Simulation summary

Formula & Symmetry & Case & Functional & Remark & Volume [Å³ per atom] & experiment \\
\hline
Ta₂K₂SeS₃ & P3m1 & - & WC & - & 20.1 & - \\
BP & P6̄m2 & - & GFN1-xTB (tight binding) & doubtful: it relaxed to a cell whose proportions differ from the given one's by over 8% & 11.0 & BP (F-43m): volume 11.68 Å³/atom (diffraction) \\
Zr5Sn3O16 & P1 & - & r2SCAN meta-GGA & - & 11.2 & - \\
AlAg₂Ba₂ & Immm & - & HSE12s & - & 31.5 & - \\
NaO₃ & P2₁ & uniaxial strain ∥ [001]: +0.5% & r2SCAN meta-GGA & - & 13.0 & unstrained NaO3 (Imm2): volume 13.33 Å³/atom (diffraction) \\
Cu₃Cs₃As₂ & R3̄m & - & DFT (PBEsol) & - & 28.9 & - \\
C40 VSi₂ & - & +1% equibiaxial strain in (112̄0) & MS0 & - & 12.8 & unstrained VSi2 (P6422): volume 12.82 Å³/atom (diffraction) \\
TlSrSCl & R3m & - & r2SCAN+rVV10 & - & 30.3 & - \\
AsNS₂F₆ & C2/m & - & rVV10 & - & 15.6 & - \\
CdAsP & P3m1 & - & DFT (PBEsol) & - & 19.6 & - \\
Sr₂OIBr & Ima2 & +1.5% equibiaxial strain in (100) & r2SCAN meta-GGA & - & 30.9 & - \\
Zr₂Hf₃S₆Se₄ & P3m1 & P = 0.5 GPa & HSE06+D3(BJ) & - & 22.0 & - \\
Au₉Nb₂Ti & P3̄m1 & - & r2SCAN+D3(BJ)-ATM & - & 17.7 & - \\
Mg₃HgS₂Te₂ & R3m & - & vdW-DF3-opt2 & - & 28.4 & - \\
CuIrBa₂ & R3m & - & PET-OMAD-S (machine-learned potential) & - & 34.6 & - \\
MgCa2S3 & Immm & - & DFT (PBEsol) & - & 20.7 & - \\
ZnLiCsS₂ & I4̄m2 & - & MACE-MPA-0+D3(BJ) (machine-learned potential) & - & 22.6 & - \\
Sn₂Rh₃IrTi₂ & C222 & - & HSE06 hybrid DFT & - & 15.4 & - \\
Bi₂SnCdK₂ & P3m1 & - & HISS & - & 40.6 & - \\
PtRh₂Mo & Cmmm & - & r2SCAN meta-GGA & - & 14.4 & - \\
Ge₃Si₁₁ & R3m & uniaxial strain ∥ [11̄00]: +0.8% & HSE06 hybrid DFT & - & 20.7 & - \\
Pt₂Ti₂GeSi & R3m & - & DFT (PBEsol) & - & 16.9 & - \\
PtLi₂O₃ & C2/m & P = 15 GPa & SevenNet-l3i5 (machine-learned potential) & - & 8.6 & - \\
PdBaO₃ & C2/m & - & r2SCAN meta-GGA & - & 14.9 & - \\
GaIn₄AsSb₄ & Imm2 & P = 1.5 GPa & PET-OMat-S (machine-learned potential) & - & 32.6 & - \\
Al₅N₂P₂Sb & R3m & - & N12 & - & 16.4 & - \\
Al₄Co₅Si & P4/mmm & - & DFT (PBEsol) & - & 11.1 & - \\
GaPd₂AlSr & I4̄m2 & - & r2SCAN meta-GGA & - & 20.2 & - \\
GaBAs₂ & R3m & +0.5% equibiaxial strain in (101̄0) & DFT (PBEsol) & - & 18.1 & - \\
A15 Fe & - & - & HSE06 hybrid DFT & - & 12.7 & Fe (Im-3m): volume 11.64 Å³/atom (10 K, diffraction) \\
CdBe₄S₅ & I4̄m2 & - & DFT-LDA & - & 15.5 & - \\
NiInSb & F4̄3m & - & SOGGA & - & 19.5 & - \\